DFT results

In experiments on Ge (Fd-3m), the volume is 22.64 Å³/atom (298 K, diffraction). At the RPBE level, diamond-cubic germanium shows a V/N of 25.4 Å³ per atom.
According to MACE-MPA-0 (machine-learned potential), TaSiCSn (P3m1) has a V/N of 16.8 Å³ per atom.
At the PBE level, PtNi₃Si₄ (Pm) (external pressure of 7.5 GPa) shows a V/N of 12.5 Å³ per atom.
At the MACE-MPA-0 (machine-learned potential) level, BaFeCoAs2 (I-4m2) (-2.4% biaxial strain in the (100) plane) shows a V/N of 19.2 Å³ per atom.
According to PBEsol, Ga₄Al₃As₇ (R3m) (ordered, space group R3m, 14% unlike pairs) has a V/N of 22.8 Å³ per atom.
According to PBE+U, Tl₂Ni₂O₃F₂ (C2/m) has a V/N of 14.7 Å³ per atom.
According to r2SCAN, Zr2AlC MAX phase (P63/mmc) (-3% biaxial strain in the (0001) plane) has a V/N of 16.6 Å³ per atom.
At the rVV10 level, CaSnO₂ (P4mm) shows a V/N of 18.0 Å³ per atom.
According to PBEsol, Ge₂SeTe (Cm) (under biaxial strain of +1% in the (010) plane) has a V/N of 24.4 Å³ per atom.
According to PBEsol, Sn₂CSi₅ (Cmm2) has a V/N of 20.2 Å³ per atom.
At the PBE level, Ga₃SbBi₂ (P3m1) shows a V/N of 32.7 Å³ per atom.
In the lab, SrZn2Sb2 (P-3m1) shows a volume of 27.06 Å³/atom (diffraction). At the MACE-MPA-0 (machine-learned potential) level, SrZn₂Sb₂ (P-4m2) shows a V/N of 28.2 Å³ per atom.
At the PBE+D3 level, In₃AsSb₂ (I-4m2) shows a V/N of 33.6 Å³ per atom.
According to PBE+D3, Ca₃SSe₂ (P-6m2) has a V/N of 25.1 Å³ per atom.
According to LDA, MgCdZn₄S₆ (R3m) (under biaxial strain of -0.5% in the (11-20) plane) has a V/N of 19.9 Å³ per atom.
Measurements on MnGeO3 (Pbca) find a volume of 12.07 Å³/atom (diffraction). At the PBE+U level, ilmenite-type manganese metagermanate shows a V/N of 10.9 Å³ per atom.
According to r2SCAN, HfZrSe₄ (R-3m) has a V/N of 22.3 Å³ per atom.
At the r2SCAN level, PtNiSi₂ (Pmc2₁) (under biaxial strain of -0.75% in the (001) plane) shows a V/N of 13.3 Å³ per atom.
According to PET-MAD-S 1.6 (machine-learned potential), GeSi₅N₈ (I-4) has a V/N of 9.8 Å³ per atom.
Experimentally, unstrained CuInSe2 (I-42d) has a volume of 24.29 Å³/atom (diffraction). According to MACE-MPA-0 (machine-learned potential), chalcopyrite CuInSe2 (I-42d) (+0.75% uniaxial strain along [110]) has a V/N of 25.5 Å³ per atom.
In experiments on NaCuO (I4/m), the volume is 15.31 Å³/atom (diffraction). According to PBE, NaCuO (P4/mmm) has a V/N of 14.9 Å³ per atom.
When BiI (C2/m) is measured, the volume is 39.31 Å³/atom (diffraction). At the PBE+D3(BJ) level, bismuth monoiodide (BiI) (Pm-3m) shows a V/N of 31.5 Å³ per atom.
In the lab, Ta (Im-3m) at ambient pressure shows a volume of 18.01 Å³/atom (diffraction). According to PBE, tantalum metal (Ta) (Im-3m) (external pressure of 8 GPa) has a V/N of 17.5 Å³ per atom.
According to PBEsol, Pb2AlNbO6 (Pmm2) has a V/N of 12.2 Å³ per atom.
According to r2SCAN, Hg₅Se₄Te (I-4m2) (-2% uniaxial strain parallel to [001]) has a V/N of 30.7 Å³ per atom.
According to MACE-MPA-0 (machine-learned potential), HfTa₃C₂O₂ (P3m1) has a V/N of 11.6 Å³ per atom.
As measured, PbZrO3 (Pbam) has a volume of 14.27 Å³/atom (100 K, diffraction). According to PBEsol, cubic lead zirconium oxide has a V/N of 14.1 Å³ per atom.
When In2O3 (R-3c) is measured, the volume is 12.61 Å³/atom (diffraction). According to PET-OMAD-S (machine-learned potential), indium sesquioxide (In₂O₃) (C2/m) has a V/N of 13.2 Å³ per atom.
At the PBE+D4 level, Ga2AlAs3 (P3m1) (-0.8% biaxial strain in the (10-10) plane) shows a V/N of 22.5 Å³ per atom.
According to rev-vdW-DF2, Zn₂SeTe (C2/m) has a V/N of 23.9 Å³ per atom.
According to Stillinger-Weber (force field), Cd₄ZnTe₅ (Imm2) has a V/N of 32.8 Å³ per atom.
At the SevenNet-0+D3(BJ) (machine-learned potential) level, Ga₄TeSeS₂ (R3m) shows a V/N of 24.0 Å³ per atom.